At the HSE06 level, SrLaEuNbO6 (space group P-1) shows a calculated Eg of 1.69 eV.
At the r²SCAN level, Heusler Ni2MnAl shows a hyperbolic bandwidth of 0.00 eV, a C* of 6, a perceptual lightness L* of 73.3, an a* of -4, a b* color value (+ yellow, − blue) of 4 and a minimum plasma energy over polarizations of 6.84 eV.
At the r²SCAN level, orthorhombic LaInO3 (space group #62) shows a BTE-calculated LTC along the a axis at room temperature using r2SCAN of 3.94 W/(m·K), a lattice thermal conductivity along the b axis at room temperature (BTE, r2SCAN) of 3.87 W/(m·K), a c-axis phonon thermal conductivity κph at room temperature (Boltzmann transport equation, r²SCAN meta-GGA) of 3.92 W/(m·K), a Λ50 at room temperature (phonon BTE, r2SCAN) of 37.1 nm, a directionally averaged lattice thermal conductivity κl at room temperature for a monoisotopic composition (Peierls–Boltzmann equation, r2SCAN) of 3.92 W/(m·K) and a Γ_4ph/Γ_total of heat-carrying phonons at room temperature (r2SCAN, BTE) of 12.2 %.
According to HSE06, Na2SeO4 (space group #70) has an atomic volume of 14.1 Å³/atom. Measurements on it find a volume of 13.94 Å³/atom (diffraction).
At the r²SCAN level, Sm3GaO6 (space group Cmc21) shows a density ρ of 7.19 g/cm³ and an energy above the convex hull of competing phases of -17 meV/atom.
At the r2SCANh level, ordered Mg0.5Cd0.5Se (space group #115) (remark: without LO-TO splitting) shows a highest-frequency Γ mode without LO–TO splitting of 285 1/cm.
According to r2SCAN+rVV10, Nd6ErTe8 (space group #225) has a density ρ of 6.80 g/cm³, an energy above the convex hull of competing phases of 4 meV/atom and a density of states at the Fermi level of 0.47 per eV per atom.
According to Boltzmann equation in r2SCAN, with Mg's mass set to 112.4, MgBe2Se3 (space group #9) (temperature: 300, grain: 20, mass of: Mg, mass: 112.4) has a mean phonon thermal conductivity κph for 20 nm grains at room temperature from the Boltzmann transport equation with r2SCAN force constants and an altered mass for one atomic species of 2.21 W/(m·K).
At the r²SCAN level, the (112) surface plane of KTbTe4 (space group #125) (remark: may be polar) shows a surface energy σ of 0.39 J/m^2.
At the HSE06 level, Li2HgGeO4 (space group #31) shows a total magnetic moment per atom of 0.00 μB per atom.
At the HSE06 level, rhombohedral NdAl3(BO3)4 (remark: 4f levels left out) shows a calculated smallest valence-to-conduction band separation at the same k-point of 7.25 eV and a calculated band gap in the presence of spin-orbit coupling of 7.14 eV.
At the r²SCAN level, Gd2HgS4 (space group #227) shows an E_f of -1.72 eV per atom.